## clinopyroxene CoCaSi₂O₆
HSEsol results
maximum local spin moment: 2.729 μB
observed: ordered moment = 3.3 μB (for Co, neutron powder diffraction)

## Y2TiNiO6 [P21/c]
r2SCAN+rVV10 results
maximum local spin moment: 1.637 μB

## FeBi₂ScO₆ [R3, no. 146]
GGA-PBEsol results
remark: not the ground state
maximum local spin moment: 3.682 μB

## Ga3Nb3N8 [Pm], Zn substituting for Ga (site 2 of 3), 1 in 6
PW91 results
maximum local spin moment: 0.159 μB

## ordered Ge₁.₅Si₁.₅N₄ [Cc, no. 9], germanium-site vanadium (site 2 of 3), 1 in 6
LDA results
maximum local spin moment: 0.902 μB

## CrFeTe2 [P-3m1], (10-10) surface, 13.9 Å film
GGA-PBEsol results
maximum local spin moment: 2.938 μB

## MoCoSi [F-43m], (110) surface, 9.7 Å film
optB86b-vdW results
maximum local spin moment: 0.041 μB

## Zr₂CoNaF₁₁ [C2/m, no. 12]
revTPSS results
maximum local spin moment: 2.724 μB

## Heusler SnCo₂V
LDA results
maximum local spin moment: 0.896 μB

## H₄MnO₂Br₂ [C2/m, no. 12]
HSEsol results
remark: not the ground state
maximum local spin moment: 4.578 μB

## Al₆P₅As [P3m1, no. 156], neutral phosphorus vacancy (site 2 of 5), 36-atom cell
r²SCAN results
maximum local spin moment: 0.073 μB

## ilmenite NiTiO3 [R-3], (0001) surface, 13.6 Å film
GGA-PBEsol results
maximum local spin moment: 1.439 μB